First-principles data

| crystal | symmetry | system | functional | remark | computed band gap [eV] | experimental value |
|---|---|---|---|---|---|---|
| Tl2PdF3Br | Amm2 | - | B1WC | - | 2.46 | - |
| Ag2VPO6 | C2/m | +2% biaxial strain in the (100) plane, other dimensions held | HLE17 | - | 1.93 | - |
| chalcopyrite MgGeP2 | - | +3% biaxial strain in the (001) plane, other dimensions held | HSE06 hybrid DFT | - | 2.11 | unstrained MgGeP2 (sphalerite, F-43m): band gap = 2.0 eV |
| Fe2Co2In | R-3m | - | HSE03 | - | 0.00 | - |
| ZnGe2O5 | C2/c | - | rSCAN | - | 2.56 | - |
| Sc5PSe4 | I4/m | at 8 GPa | HSE06 hybrid DFT | - | 0.00 | - |
| Ir3Au5 | P4/mmm | - | HSE06 hybrid DFT | - | 0.00 | - |
| CoNi | Pnma | - | HSEsol | doubtful: it relaxed to a cell whose proportions differ from the given one's by over 8% | 0.00 | - |
| Sc6As4TeS | C2/m | +1% uniaxial strain along [001] | HSEsol | - | 0.00 | - |
| HgGaTe2 | I4/mcm | - | WC | - | 0.00 | - |
| β-Li3PO4 | Pmn2_1 | -1% uniaxial strain along [100] | evGW@r2SCAN | - | 10.22 | unstrained Li3PO4 (Pnma): optical gap = 8.16 eV (single crystal, 293 K, optical absorption edge at K = 100 cm-1) |
| Rb2CaMgSb2 | Ima2 | - | PBE0 | - | 2.48 | - |
| Ge3Si3C4 | Imm2 | +0.75% shear strain between [010] and [100] | r2SCAN+D3(BJ) | - | 0.00 | - |
| LiZn2ScO4 | Ama2 | - | M05 | - | 5.40 | - |
| ilmenite-type ZnSnO3 | R-3 | - | GGA-PBEsol | - | 1.39 | optical gap = 3.7 eV (at an unstated temperature, by optical absorption) |
| Na2YSbO4 | P2/m | - | HSE06 hybrid DFT | - | 2.21 | - |
| MnRe2O8 | P-3m1 | +1.5% biaxial strain in the (0001) plane, other dimensions held | rVV10 | not the ground state | 1.32 | - |
| MgAuSb | F-43m | -1% biaxial strain in the (001) plane | TM | - | 0.00 | - |
| CaLaAgS2Se | Cmcm | - | evGW@r2SCAN | - | 3.37 | - |
| C18H10Cl2O2S2 | P-1 | at 4.5 GPa | HSE06+D3(BJ) | - | 1.79 | C18H10Cl2O2S2 (P-1) at ambient pressure: optical gap = 2.08 eV (295 K, optical spectroscopy) |
| MgZn5S4Se2 | P3m1 | at 3 GPa | PBEsol+D3(BJ) | - | 1.89 | - |
| Ti2PtNiSi2 | R3m | -1.2% uniaxial strain along [11-20] | GGA-PBEsol | - | 0.84 | - |
| HfTi3Mo2Ge4 | Amm2 | on the lattice of HfZr3Mo2Ge4 | OFR2 | - | 0.00 | - |
| In5GaAlP7 | R3m | +2.4% biaxial strain in the (0001) plane, other dimensions held | HSE06 hybrid DFT | - | 1.24 | - |
| SrNi2Si2 | I4/mmm | - | PBEsol+DMFT | - | 0.00 | - |
| Na2Li2MgZnTe4 | Cm | +1.2% uniaxial strain along [010] | r2SCAN meta-GGA | - | 1.63 | - |
| WNi5PtCu5 | Cm | at 5 GPa | GGA-PBEsol | - | 0.00 | - |
| NiRuF6 | P312 | - | LDA+U | - | 0.00 | - |
| DyMoO4 | I41/amd | - | GGA-PBEsol | - | 0.00 | - |
| C5H5Br2N | Pca2_1 | - | r2SCAN+D3(BJ) | - | 2.75 | - |
| Hf3S5Te | P31m | - | LAK | - | 1.28 | - |
| Fe3In4 | C2/m | at 16 GPa | GGA-PBEsol | - | 0.00 | - |